{"formula": "CaRuO3", "sg": "Cmcm", "xc": "GGA-PBEsol", "formation enthalpy [eV/atom]": -1.89}
{"formula": "rhombohedral NiFe", "sg": "R3̄m", "case": "(0001) biaxial strain, ε = +1.6%", "xc": "GGA-PBE", "DOS within ~0.2 eV of EF [states/eV per atom]": 0.986, "avg. Fermi velocity vF [10⁵ m/s]": 3.247, "spin polarisation in the vicinity of the Fermi level [%]": -66.83, "largest atomic spin magnetic moment [Bohr magnetons]": 2.612, "average in-plane normal stress (+ tensile, − compressive) [GPa]": 5.401, "experiment": "unstrained NiFe (alloy, Fm-3m): ordered moment = 2.6 μB (for Fe, neutron diffuse scattering)"}
{"formula": "cubic LiAg₇", "sg": "Fm3̄m", "case": "at the lattice parameters of LiPd₇", "xc": "GGA-PBEsol", "ν (Hill average)": 0.366, "longitudinal sound velocity vl (polycrystalline) [km s⁻¹]": 5.136, "transverse elastic wave velocity in the polycrystal [km s⁻¹]": 2.359, "ΘD (elastic) [K]": 326.7}
{"formula": "monoclinic Ga₂Al₂P₃As", "sg": "Cm", "xc": "GGA-PBE", "volume per atom [Å³/atom]": 21.5}
{"formula": "tetragonal Al₃AsSb₂", "sg": "P4̄m2", "xc": "GGA-PBE", "K0 [GPa]": 54}
{"formula": "Fe2P-type Pt₂Ge", "sg": "P6̄2m", "case": "+2.25% [11̄00] uniaxial strain", "xc": "GGA-PBEsol", "unit-cell edge length a [Å]": 6.884, "unit-cell parameter c [Å]": 3.397, "calculated density [g/cm³]": 16.80, "average nearest-neighbor distance [Å]": 2.483, "minimum first-shell coordination distance d_min of Pt [Å]": 2.429, "maximum distance from Pt to its first-shell neighbors [Å]": 2.888, "experiment": "unstrained Pt2Ge (C22, P-62m): a = 6.67, c = 3.52 Å"}
{"formula": "GdNi5", "sg": "P6/mmm", "xc": "SevenNet-l3i5 (machine-learned potential)", "volume per atom [Å³/atom]": 13.6, "experiment": "volume = 13.79 Å³/atom (diffraction)"}
{"formula": "orthorhombic Sn₂SSe", "sg": "Amm2", "case": "at the lattice parameters of Pb₂SSe", "xc": "r2SCAN+rVV10", "me* [m_e]": 0.17}
{"formula": "cubic TiAs", "sg": "Fm3̄m", "case": "(001) biaxial strain, ε = -4.5%", "xc": "optB88-vdW", "calculated bandgap [eV]": 0.00, "experiment": "unstrained TiAs (P63/mmc): band gap = 0 eV (metallic, no gap)"}
{"formula": "HfTi₂Se₅Te", "case": "2D form, at the lattice parameters of HfZr₂Se₅Te", "xc": "GGA-PBEsol", "average nearest-neighbor distance [Å]": 2.605, "separation of the outermost nuclei along the surface normal [Å]": 3.286, "⟨dNN⟩ (Ti site, 6-fold coordination) [Å]": 2.615}
{"formula": "GeSi2O6", "sg": "C222", "xc": "GGA-PBE", "volume per atom [Å³/atom]": 14.9}
{"formula": "cubic Co₂P", "sg": "Fm3̄m", "xc": "GGA-PBE", "DOS within ~0.2 eV of EF [states/eV per atom]": 0.505, "avg. Fermi velocity vF [10⁵ m/s]": 5.040}